DFT results

TiMg2GeO6 [#146] was studied in rigid-ion Morse (force field), where its atomic volume equals 10.1 A^3/atom.
A freestanding sheet of FeCdBr4 was studied in PBEsol, where its total magnetic moment per atom equals 0.67 μ_B/atom.
Experimentally, TlMg2Li (Fm-3m) has a volume of 19.97 Å³/atom (diffraction). TlMg2Li [#225] was studied in PBE+D3, where its atomic volume equals 20.8 A^3/atom.
CoMnSrAs2 [#119] was studied in MACE-MPA-0 (machine-learned potential), where its atomic volume equals 18.9 A^3/atom.
AlCoTi4N2 [#187] (-3% [0001] uniaxial strain) was studied in SCAN, where its density of electronic states g(E) within roughly 0.2 eV on either side of the Fermi level equals 0.697 states/eV per atom.
InTaBaSi2 [#65] (in the BaHfInSi2 lattice) was studied in PBE, where its ⟨d_NN⟩ equals 2.765 Å and its mean distance between the tantalum site and the 6 closest atoms equals 2.742 Å.
NbNaO3 [#33] (ε_biax = +1.5% in the (001) plane) was studied in PET-OMat-S+D3(BJ) (machine-learned potential), where its strain energy per atom equals 2.924 meV/atom and its mean in-plane stress (negative in compression) equals 2.204 GPa.
Within WC, TiNbSi2 [Cmmm] (-1.2% biaxial strain in the (001) plane) is found to have a density of electronic states g(E) within roughly 0.2 eV on either side of the Fermi level of 0.540 states/eV per atom.
Within PBEsol, Pb2CuZr [#129] is found to have an elastic tensor component C33 of 133.2 GPa, an elastic tensor component C44 of 21.66 GPa, a ν_H of 0.343, a polycrystalline longitudinal sound velocity of 3.432 km s⁻¹, a transverse wave speed c_T in a polycrystalline solid of 1.677 km s⁻¹ and a Debye temperature from elastic constants of 202.8 K.
MnFeNi2 [Pmmm] (+2% biaxial strain in the (100) plane) was studied in r2SCAN, where its density of electronic states g(E) within roughly 0.2 eV on either side of the Fermi level equals 0.536 states/eV per atom, its mean carrier speed at the Fermi energy equals 4.963 10⁵ m/s, its electron spin polarization in an energy window around E_F equals -45.95 % and its highest spin moment of any atom equals 3.820 μ_B.
TaNb5N6 [P-62m] was studied in PBEsol, where its atomic volume equals 10.4 A^3/atom.
AlInO3 [#167] was studied in MACE-MPA-0+D3(BJ) (machine-learned potential), where its elastic tensor component C44 equals 86.65 GPa, its ν_H equals 0.365, its polycrystalline longitudinal sound velocity equals 6.481 km s⁻¹, its transverse wave speed c_T in a polycrystalline solid equals 2.992 km s⁻¹ and its Debye temperature from elastic constants equals 465.2 K.
When Ba2OTe (P4/nmm) is measured, the optical gap is 2.93 eV (for light polarised perpendicular to c, at an unstated temperature, by optical absorption, on a thin flake of a single crystal). Within GW (G0W0 from PBE), Ba2OTe [R-3m] is found to have a calculated min. direct gap of 2.623 eV.
SnCd2GeO6 [#146] was studied in PBE, where its m_e* equals 0.16 m_0.
Within MACE-MPA-0+D3(BJ) (machine-learned potential), CsLaTe2 [R-3m] is found to have a lowest zone-center optical phonon frequency (negative if imaginary) of 50.93 cm⁻¹.
Within SevenNet-0 (machine-learned potential), SnZrHfSe6 [#156] (remark: without LO-TO splitting) is found to have a highest optical phonon frequency at Γ of 165 cm⁻¹.